K2Cu(SeO4)2·6H2O (P21/c) | r²SCAN | bulk-to-shear modulus ratio: 2.38 | P-wave velocity V_P: 3.89 km s⁻¹ | transverse speed of sound: 2.02 km s⁻¹ | average elastic wave velocity v_m: 2.26 km s⁻¹ | Debye characteristic temperature: 302 K | minimum lattice contribution to the thermal conductivity: 0.89 W/m·K
trigonal Nb4V2Mo3 (P-3m1) | r²SCAN | ε_2^inter(3 eV): 21 | ε_2^inter(5 eV): 18
HfZrSi4 (Amm2) | r²SCAN | density of electronic states at ε_F: 0.21 per eV per atom
monoclinic SrRuAl11 (C2/m) | r²SCAN (remark: metallic, and in good metals electrons carry most of the heat) | bulk-to-shear modulus ratio: 1.77 | P-wave velocity V_P: 6.56 km s⁻¹ | transverse speed of sound: 3.72 km s⁻¹ | average elastic wave velocity v_m: 4.14 km s⁻¹ | Debye characteristic temperature: 477 K | minimum lattice contribution to the thermal conductivity: 1.2 W/m·K
orthorhombic BaAg2CrS4 (I222) | r²SCAN | Curie point: 8.4 K | magnetic transition temperature from mean-field theory (MFT): 11 K | Θ_CW: 11 K | magnon band width: 5.0 meV | spin-wave stiffness constant D: 16 meV Å² | A_ex: 0.07 pJ/m
hexagonal DyAgSi (P-62m) | r²SCAN (remark: metallic, and in good metals electrons carry most of the heat) | bulk-to-shear modulus ratio: 1.61 | P-wave velocity V_P: 4.60 km s⁻¹ | transverse speed of sound: 2.68 km s⁻¹ | average elastic wave velocity v_m: 2.98 km s⁻¹ | Debye characteristic temperature: 328 K | minimum lattice contribution to the thermal conductivity: 0.76 W/m·K
MgF2 (I41/amd) | r²SCAN | cell volume per atom: 12 Å3/atom [measured: MgF2 (P42/mnm): volume = 10.73 Å³/atom (diffraction)]
tetragonal RaAgO2 (P4/mmm) | r²SCAN | average QTAIM charge of Ag: 0.78 e | average QTAIM charge of Ra: 1.59 e | average QTAIM charge of O: -1.18 e